First-principles data

1. PdCd3 (space group Pm-3m): DFT-PBEsol bulk modulus 107 GPa
2. TiFe3Ge8 (space group C222): DFT-PBEsol density of states within about 0.4 eV of the Fermi level 0.620 states/eV per atom, spin polarisation near the Fermi level -17.78 %, largest spin moment on one atom 1.256 μB
3. B2 CoAl (space group Pm-3m): DFT-PBE elastic constant C44 141.2 GPa, Poisson's ratio (Hill average) 0.247, longitudinal speed of sound in a polycrystal 7.280 km/s, transverse speed of sound in a polycrystal 4.220 km/s, elastic Debye temperature 616.2 K [lab value: Debye temperature = 630 K (calorimetric, adiabatic low-temperature calorimetry)]
4. Si2GeN4 (space group P21/m), under uniaxial strain of +1% in the [010] direction: DFT-PBEsol lattice constant a 7.725 Å, lattice constant b 2.995 Å, lattice constant c 7.757 Å, density 3.934 g/cm³, mean distance to the nearest neighbour 1.750 Å, shortest distance from Ge to its first shell of neighbours 1.824 Å
5. fluorite-type AuGa2: PET-MAD-S 1.6 (machine-learned potential) longitudinal speed of sound in a polycrystal 3.382 km/s, transverse speed of sound in a polycrystal 1.383 km/s, elastic Debye temperature 175.2 K [lab value: Debye temperature = 192 K (CaF2 type, calorimetric, from 1.4-4.2 K heat capacity, low-temperature calorimetry)]
6. SnSi2GeO8 (space group P-1): DFT-PBEsol volume 9.2 Å³ per atom
7. CrWHfN3 (space group P3m1): DFT-PBEsol (remark: not the ground state) formation energy -0.85 eV per atom
8. cubic antiperovskite Li3OCl: DFT-HSE06 calculated band gap 6.46 eV
9. ordered Sc0.5Ga0.5N (space group P3m1), in the ScAlN2 lattice: PBE0 calculated band gap 4.29 eV
10. YTaO4 (space group P-4m2), pressurized to 2.5 GPa: HSE06@PBE calculated band gap 4.41 eV [lab value: YTaO4 (phase not stated) at ambient pressure: optical gap = 5.0 eV (luminescence excitation spectrum)]
11. VSnTiSe6 (space group P3m1): DFT (LDA) density of states within about 0.2 eV of the Fermi level 0.403 states/eV per atom, spin polarisation near the Fermi level 42.85 %, largest spin moment on one atom 1.131 μB
12. RhNiCu (space group I4mm), ε_biax = +2% in the (001) plane, all other strains zero: rSCAN density of states within about 0.2 eV of the Fermi level 0.950 states/eV per atom, mean Fermi velocity 3.521 10⁵ m/s, spin polarisation near the Fermi level -58.33 %, largest spin moment on one atom 0.857 μB
13. Ga4AlAs5 (space group Cm), +2% uniaxial strain along [010]: PW91 hole mass (harmonic mean over directions) 0.060 m_e
14. TiIrO3 (space group R3): DFT-PBE volume 11.0 Å³ per atom
15. Ag2CdGeS4 (space group Pmn21): PBE0 calculated smallest direct gap 2.507 eV [lab value: Ag2CdGeS4 (Pna21): band gap = 2.32 eV (UV/vis/NIR diffuse reflectance)]
16. CuAu-ordered GaAs0.5Sb0.5, under uniaxial strain of -1% in the [001] direction: DFT-PBE energy relative to the unstrained cell 0.532 meV/atom, uniaxial stress, positive in tension -0.606 GPa
17. NbMo (space group Cmmm): TPSS density of states within about 0.2 eV of the Fermi level 0.631 states/eV per atom, mean Fermi velocity 7.557 10⁵ m/s
18. Mg2PdAg (space group P4/mmm), +2.4% isotropic strain within the (110) plane: PET-OMat-S (machine-learned potential) (remark: without LO-TO splitting) highest zone-center phonon frequency 253 cm⁻¹
19. BaSrPt2O6 (space group P-6m2), at 7.5 GPa: DFT-PBEsol calculated smallest direct gap 1.996 eV
20. ordered Sn0.2Si0.8C (space group R3m), under uniaxial strain of +1.5% in the [11-20] direction: DFT-PBEsol hole mass (harmonic mean over directions) 0.597 m_e, energy relative to the unstrained cell 2.986 meV/atom, uniaxial stress, positive in tension 5.608 GPa
21. Ti3Cu2Al2 (space group I4mm): DFT-r2SCAN lattice constant a 2.865 Å, lattice constant c 25.21 Å, density 5.209 g/cm³, mean distance to the nearest neighbour 2.628 Å, shortest distance from Ti to its first shell of neighbours 2.702 Å, longest distance from Ti to its first shell of neighbours 2.870 Å
22. ordered Mg0.75Zn0.25Te (space group R-3m): DFT-PBEsol (remark: doubtful) density of states within about 0.2 eV of the Fermi level 0.155 states/eV per atom
23. ordered Sn0.5Si0.5O2 (space group P21), uniaxial strain ∥ [001]: +1.5%, transverse dimensions constant: DFT-PBE (remark: doubtful) hole mass (harmonic mean over directions) 4.536 m_e
24. ordered W0.5Mo0.5 (space group Cmmm): DFT-r2SCAN density of states within about 0.2 eV of the Fermi level 0.480 states/eV per atom
25. NbTa3Si4 (space group Pmm2): DFT (LDA) volume 15.4 Å³ per atom
26. TaWSe4 (space group Pmmn), uniaxial strain ∥ [001]: +2%, transverse dimensions constant: PBE+D3(BJ) (remark: doubtful) density of states within about 0.4 eV of the Fermi level 0.455 states/eV per atom
27. SnBr4 (space group P-43m): r2SCAN+D3(BJ) volume 36.4 Å³ per atom [lab value: SnBr4 (P21/c): volume = 38.96 Å³/atom (diffraction)]
28. ordered BiTe0.5Se0.5 (space group P3m1): SevenNet-0+D3(BJ) (machine-learned potential) bulk modulus 45 GPa
29. ordered In0.6Sc0.4N (space group R-3m): r2SCAN+rVV10 mean electron effective mass 0.19 electron masses
30. SnPt2Te6 (space group P-3m1): PBE+D3(BJ) density of states within about 0.2 eV of the Fermi level 0.449 states/eV per atom
31. Ba2SnTiO6 (space group P4/mmm), -1% isotropic strain within the (001) plane: DFT-PBE strain normal to the (001) plane 0.703 %
32. HfNb2N3 (space group P-3m1), pressurized to 7.5 GPa: optB88-vdW calculated band gap 0.00 eV